Computed values

Formula & Symmetry & Case & experiment & Functional & Remark & Result \\
\hline
α-PbO2-type SnO2 & Pbcn & As substituting for O, 1 in 16 & - & r²SCAN+D3(BJ) & - & energy of substitution 7.3 eV \\
LuYLa$_{2}$O$_{6}$ & P2$_{1}$/c & neutral vacant Y site, 40-atom host supercell & - & DD-RSH-CAM & - & calculated maximum gap around the Fermi energy 4.364 eV; calculated gap between the highest occupied and lowest unoccupied levels 1.523 eV; net spin magnetic moment per cell 3 μ_B; largest atomic spin magnetic moment 0.512 μ_B \\
ordered In$_{0.5}$Al$_{0.5}$S (100) surface & C2 & d$_{slab}$ = 15.0 Å & - & r2SCAN & doubtful: this method may have relaxed the cell to another structure than the given one & ionisation energy 4.5 eV \\
LuAg4 & I4/m & (110) surface, 9.4 Å film & - & vdW-DF & doubtful: it includes the strain energy of another functional's geometry & specific surface energy 1.0 J m⁻² \\
CoAuO$_{2}$ & P6$_{3}$/mmc & Mn at the Co position, 1 out of 8 & - & HSE06 & - & calculated maximum gap around the Fermi energy 0.380 eV; calculated gap between the highest occupied and lowest unoccupied levels 0.000 eV; net spin magnetic moment per cell 4 μ_B; largest atomic spin magnetic moment 3.898 μ_B \\
chalcopyrite AgInSe2 & I-42d & - & volume = 27.27 Å³/atom (diffraction) & PBEsol & - & volume 27 A^3/atom \\
In$_{2}$Y$_{6}$NO & Fm-3m & neutral vacant Y site, pure-element reservoirs, 40-atom supercell & - & PBEsol & - & E$_{f}$ 1.8 eV \\
Ni$_{2}$ZrSi$_{2}$ & I4/mmm & Ga at the Si position, dopant: Ga, 10% & - & HSE06 & - & density of states N(E) averaged over approximately E$_{F}$ ± 0.4 eV 0.407 states/eV per atom \\
Cu2SO5 & C2/m & Bi substituting for Cu (4-fold site), 25% Bi & - & LDA+U & - & net spin magnetic moment per cell 2 μ_B; largest atomic spin magnetic moment 0.638 μ_B \\
SrGeTeO$_{6}$ & P312 & - & - & HSE12s & - & calculated lowest direct band-gap energy E$_{dir}$ 5.780 eV \\
Nb$_{3}$Te$_{2}$ & I4/mmm & P at the Te position, 1 out of 10 & - & r²SCAN+D3(BJ) & - & cell parameter a 3.476 Å; c lattice constant 18.05 Å; average of the 5 shortest interatomic distances from the doping site 2.576 Å; lattice volume change on a per-atom basis -1.854 % \\
HfS$_{2}$Br$_{2}$ & C2/m & isolated sheet, 2-layer-thick film & - & r²SCAN+D3(BJ) & - & CBM depth below vacuum 4.2 eV \\